Simulation summary

PBE+D3(BJ) gives Bi2Sb2Se3Te3 (No. 8) (-3% strain applied along the [010] axis) a mean atomic volume of 29.6 Å3/atom. PET-OMat-S (machine-learned potential) predicts that Cr3MnSe4 (chromium manganese selenide) (No. 10) has a mean atomic volume of 19.3 Å3/atom. GFN1-xTB (tight binding) predicts that B3 aluminium phosphide ((111) plane strained biaxially by -1.6%) has a mean atomic volume of 21.0 Å3/atom. PET-OMat-S (machine-learned potential) gives MgInAlO4 (R3m) (at 6 GPa) a mean atomic volume of 11.1 Å3/atom. PBE+D3(BJ) predicts that MoW3S6Se2 (No. 8) has a mean atomic volume of 18.0 Å3/atom. EAM (force field) gives the Co-Al compound CoAl7 (No. 187) (remark: doubtful: it relaxed to a cell whose proportions differ from the given one's by over 8%) a mean atomic volume of 16.1 Å3/atom. DFT (PBE) predicts that Si2GeO6 (No. 5) (-0.5% strain applied along the [010] axis) has a mean atomic volume of 13.5 Å3/atom. DFT (PBE) predicts that Li4AgF5 (C2/m) (+1.5% biaxial strain in the (001) plane) has a mean atomic volume of 10.7 Å3/atom. DFT-LDA gives strontiofluorite (strontium fluoride) ((001) plane strained biaxially by -0.75%) a mean atomic volume of 15.0 Å3/atom. In experiments on unstrained SrF2 (Fm-3m), the volume is 16.26 Å³/atom (diffraction). PET-MAD-S 1.6 (machine-learned potential) gives Cu3O2Se (P-6m2) a mean atomic volume of 13.6 Å3/atom. PET-OMat-S (machine-learned potential) predicts that the Mg-Co-Ga compound MgCo6Ga6 (No. 191) has a mean atomic volume of 13.4 Å3/atom. DFT (PBEsol) predicts that HfGe3O8 (No. 65) ((001) plane strained biaxially by -2.4%) has a mean atomic volume of 9.9 Å3/atom. PBE+D3(BJ) predicts that Mo2Se3Te (No. 156) (-2.4% strain applied along the [11-20] axis) has a mean atomic volume of 20.4 Å3/atom. DFT (PBE) predicts that Al2O3 (aluminum oxide) (No. 160) has a mean atomic volume of 9.4 Å3/atom. As measured, Al2O3 (R-3c) has a volume of 8.50 Å³/atom (diffraction). DFT (PBE) predicts that HfMoSi (F-43m) has a mean atomic volume of 19.4 Å3/atom. DFT (PBE) predicts that CaCoGe2 (calcium cobalt germanide) (No. 71) has a mean atomic volume of 18.3 Å3/atom. DFT (PBEsol) gives TaWTi2N4 (tantalum tungsten titanium nitride) (No. 156) (+2.4% strain applied along the [0001] axis) a mean atomic volume of 10.1 Å3/atom. PBE+D3(BJ) gives wurtzite InSb (P63mc) a mean atomic volume of 35.1 Å3/atom. When InSb (F-43m) is measured, the volume is 33.85 Å³/atom (diffraction). PET-MAD-S 1.6 (machine-learned potential) predicts that V2NbTa2C5 (vanadium niobium tantalum carbide) (No. 8) has a mean atomic volume of 10.4 Å3/atom. DFT (PBEsol) predicts that Na3Ag3P2 (sodium silver phosphide) (No. 47) has a mean atomic volume of 24.5 Å3/atom. r2SCAN meta-GGA predicts that cubic BTO (No. 221) ((001) plane strained biaxially by +2.4%) has a mean atomic volume of 13.2 Å3/atom. Measurements on unstrained BaTiO3 (Pm-3m) find a volume of 12.87 Å³/atom (diffraction). DFT (PBE) predicts that Fe2WMoO8 (iron tungsten molybdenum oxide) (No. 3) has a mean atomic volume of 11.1 Å3/atom. DFT (PBEsol) gives MnTiPSb (P3m1) (at 2 GPa) a mean atomic volume of 16.3 Å3/atom. DFT-LDA predicts that SnWO5 (tin tungsten oxide) (No. 107) has a mean atomic volume of 18.5 Å3/atom. DFT-LDA predicts that ZrTiGe2 (P4/mmm) has a mean atomic volume of 17.9 Å3/atom. MACE-MPA-0 (machine-learned potential) gives Sr2SnTiO6 (strontium tin titanium oxide) (No. 25) a mean atomic volume of 13.1 Å3/atom. PBEsol+D3(BJ) gives InGaP2 (P3m1) (+1% uniaxial strain along [0001]) a mean atomic volume of 22.4 Å3/atom. PBEsol+D3(BJ) gives CsSrCl3 (cesium strontium chloride) (No. 63) ((100) plane strained biaxially by +1.5%) (remark: doubtful: it relaxed to a cell whose proportions differ from the given one's by over 8%) a mean atomic volume of 30.6 Å3/atom. r2SCAN meta-GGA predicts that YbSi (ytterbium silicide) (No. 63) (+1.6% strain applied along the [100] axis) has a mean atomic volume of 23.1 Å3/atom. CHGNet 0.3.0 (machine-learned potential) gives AuCu3-type YIn3 a mean atomic volume of 25.2 Å3/atom. In the lab, it shows a volume of 24.33 Å³/atom (diffraction). DFT (PBEsol) gives VMo3N4 (vanadium molybdenum nitride) (No. 10) a mean atomic volume of 9.5 Å3/atom. revPBE predicts that Zr5C2N3 (No. 12) has a mean atomic volume of 12.7 Å3/atom.